DFT results

compound & space group & functional & atomic volume [Å³ per atom] & experiment \\
\hline
Mg2GaSbO6 & R3 & r2SCAN & 10.4 & - \\
V$_2$O$_2$(AsO$_4$) & P2$_1$2$_1$2$_1$ & r²SCAN+U & 11.1 & - \\
NiPd$_4$Se$_8$ & R$\bar{3}$m & r2SCAN & 21.3 & - \\
SrAl2Si2 & Pnma & r2SCAN & 22.2 & - \\
BaNi$_2$In$_5$ & Immm & r2SCAN & 22.9 & - \\
Y$_2$Pt$_3$ZnGe$_4$ & P$\bar{4}$m2 & r2SCAN & 18.3 & - \\
Eu2VO4(CO3) & P-1 & r2SCAN & 12.8 & - \\
BaRhPdSi2 & I-4m2 & r2SCAN & 21.2 & - \\
YCu$_3$Pd$_4$O$_{12}$ & Im$\bar{3}$ & r2SCAN & 10.5 & - \\
Pt$_5$ZnTe & P4/mmm & r2SCAN & 16.8 & - \\
Sr$_2$Cu$_3$AgAs$_4$ & P$\bar{4}$m2 & r2SCAN & 19.5 & - \\
CaRhZn$_2$ & Cmcm & r2SCAN & 18.8 & - \\
NaBiGeO$_4$ & Pnma & r2SCAN & 14.6 & - \\
KMo$_2$P$_3$O$_{14}$ & P2$_1$ & r2SCAN & 15.1 & - \\
CsCO$_2$N$_5$ & C2/c & r2SCAN & 15.7 & volume 15.26 Å³/atom (100 K, diffraction) \\
YRh$_2$Pt$_3$ & Cmmm & r2SCAN & 17.4 & - \\